Simulation summary

PBEsol run on chalcopyrite TlCuSe2 finished: formation enthalpy = -0.2 eV atom⁻¹ [experiment: formation enthalpy -97.91 kJ/mol (298 K, EMF with Cu4RbCl3I2 solid electrolyte)]
vdW-DF3-opt2 run on VPdPt in Pmmn, 2 + 2 superlattice finished: formation enthalpy = -0.4 eV atom⁻¹